At the r2SCAN meta-GGA level, Zn3Ir [I4/mmm] (remark: without LO-TO splitting) shows a maximum zone-center phonon frequency (no LO-TO splitting) of 206 1/cm.
According to DFT (PBEsol), CNbSiTi [P63mc, no. 186] (remark: without LO-TO splitting) has a maximum zone-center phonon frequency (no LO-TO splitting) of 650 1/cm.
At the r2SCAN meta-GGA level, Al2MnSi [P63/mmc, no. 194] (remark: without LO-TO splitting) shows a maximum zone-center phonon frequency (no LO-TO splitting) of 414 1/cm.
At the r2SCAN meta-GGA level, As3LiO8 [C2/m, no. 12] (remark: without LO-TO splitting) shows a maximum zone-center phonon frequency (no LO-TO splitting) of 1010 1/cm.
At the DFT (PBEsol) level, Ba2Cu3O6Sr [C2/m, no. 12] (+2.4% biaxial strain parallel to (100), zero out-of-plane strain) (remark: without LO-TO splitting) shows a maximum zone-center phonon frequency (no LO-TO splitting) of 395 1/cm.
According to PET-OMat-S (machine-learned potential), AuCuZnZr [F-43m, no. 216] (remark: without LO-TO splitting) has a maximum zone-center phonon frequency (no LO-TO splitting) of 182 1/cm.
At the r2SCAN meta-GGA level, Al2Co2Si [P-3m1, no. 164] (uniaxially strained by -2% along [0001]) (remark: without LO-TO splitting) shows a maximum zone-center phonon frequency (no LO-TO splitting) of 424 1/cm.
At the r2SCAN meta-GGA level, ordered Ga0.5Al0.5N [R3m, no. 160] (-1% (10-10) biaxial strain) (remark: without LO-TO splitting) shows a maximum zone-center phonon frequency (no LO-TO splitting) of 817 1/cm.
According to r2SCAN meta-GGA, ZnSnBi2 [I-42d] (+1.5% uniaxial strain along [001], other dimensions held) (remark: without LO-TO splitting) has a maximum zone-center phonon frequency (no LO-TO splitting) of 165 1/cm.
According to r2SCAN meta-GGA, CaLuNO [Pmma] (remark: without LO-TO splitting) has a maximum zone-center phonon frequency (no LO-TO splitting) of 557 1/cm.
At the HISS level, PtV5 [Cmmm, no. 65] (remark: without LO-TO splitting) shows a maximum zone-center phonon frequency (no LO-TO splitting) of 369 1/cm.
At the vdW-DF3-opt2 level, Cl2SSr2 [R-3m, no. 166] (remark: without LO-TO splitting) shows a maximum zone-center phonon frequency (no LO-TO splitting) of 236 1/cm.
According to DFT (PBEsol), V2Ir3Sn [P4/mmm] (remark: without LO-TO splitting) has a maximum zone-center phonon frequency (no LO-TO splitting) of 309 1/cm.
According to DFT (PBEsol), Sc6Ga2C [Fm-3m] (remark: without LO-TO splitting) has a maximum zone-center phonon frequency (no LO-TO splitting) of 555 1/cm.
According to PET-OMat-S (machine-learned potential), ordered Sr2Sb0.5As0.5 [P4/mmm, no. 123] (remark: without LO-TO splitting) has a maximum zone-center phonon frequency (no LO-TO splitting) of 138 1/cm.
At the HSE06 hybrid DFT level, NiSi2 [Fm-3m, no. 225] (uniaxially strained by +1% along [110]) (remark: without LO-TO splitting) shows a maximum zone-center phonon frequency (no LO-TO splitting) of 346 1/cm.
At the r2SCAN meta-GGA level, Ca5O6Sr [C2/m, no. 12] (-1.5% biaxial strain parallel to (001), zero out-of-plane strain) (remark: without LO-TO splitting) shows a maximum zone-center phonon frequency (no LO-TO splitting) of 497 1/cm.
At the r2SCAN meta-GGA level, Ge3Si6C [Cm] (+1.5% uniaxial strain along [001]) (remark: without LO-TO splitting) shows a maximum zone-center phonon frequency (no LO-TO splitting) of 622 1/cm.
At the r2SCAN+D3(BJ) level, Ag2CsKO4 [C2, no. 5] (remark: without LO-TO splitting) shows a maximum zone-center phonon frequency (no LO-TO splitting) of 597 1/cm.
At the DFT (PBEsol) level, In2Al2N3P [Pmm2] (remark: without LO-TO splitting) shows a maximum zone-center phonon frequency (no LO-TO splitting) of 609 1/cm.
According to DFT (PBEsol), Br6IrLiRb2 [P-3m1, no. 164] (+2.4% (11-20) biaxial strain) (remark: without LO-TO splitting) has a maximum zone-center phonon frequency (no LO-TO splitting) of 259 1/cm.
According to HSE06 hybrid DFT, TaNiCo [P63/mmc] (on the lattice of TaIrCo) (remark: doubtful; without LO-TO splitting) has a maximum zone-center phonon frequency (no LO-TO splitting) of 272 1/cm.
In the lab, InN (F-43m) shows a highest zone-centre phonon of 457 cm⁻¹ (film, Raman scattering). According to GFN1-xTB (tight binding), rocksalt InN (remark: without LO-TO splitting) has a maximum zone-center phonon frequency (no LO-TO splitting) of 257 1/cm.
At the DFT (PBEsol) level, Hf2PdAg [Fm-3m] (remark: without LO-TO splitting) shows a maximum zone-center phonon frequency (no LO-TO splitting) of 132 1/cm.
According to SevenNet-0 (machine-learned potential), Cl4CsIn2Tl [P2/m, no. 10] (remark: without LO-TO splitting) has a maximum zone-center phonon frequency (no LO-TO splitting) of 152 1/cm.
According to rVV10, O4Pb2Sn [P1, no. 1] (+1.5% (001) biaxial strain) (remark: without LO-TO splitting) has a maximum zone-center phonon frequency (no LO-TO splitting) of 602 1/cm.
At the DFT (PBEsol) level, NiSb2 [Fm-3m, no. 225] (cell parameters taken from PtSb2) (remark: without LO-TO splitting) shows a maximum zone-center phonon frequency (no LO-TO splitting) of 103 1/cm.
At the PET-OMAD-S (machine-learned potential) level, PdTe5 [P2/m] (remark: without LO-TO splitting) shows a maximum zone-center phonon frequency (no LO-TO splitting) of 165 1/cm.
At the PET-OMat-S+D3(BJ) (machine-learned potential) level, AlGaI6Sn [R3, no. 146] (uniaxially strained by +0.5% along [1-100]) (remark: without LO-TO splitting) shows a maximum zone-center phonon frequency (no LO-TO splitting) of 365 1/cm.
According to DFT-LDA, NiSn [P63/mmc, no. 194] (remark: without LO-TO splitting) has a maximum zone-center phonon frequency (no LO-TO splitting) of 268 1/cm.
At the rev-vdW-DF2 level, RbSeTeY [R3m, no. 160] (remark: without LO-TO splitting) shows a maximum zone-center phonon frequency (no LO-TO splitting) of 191 1/cm.
At the HSE06+D3(BJ) level, NOS2 [P-1, no. 2] (6 GPa) (remark: without LO-TO splitting) shows a maximum zone-center phonon frequency (no LO-TO splitting) of 1248 1/cm.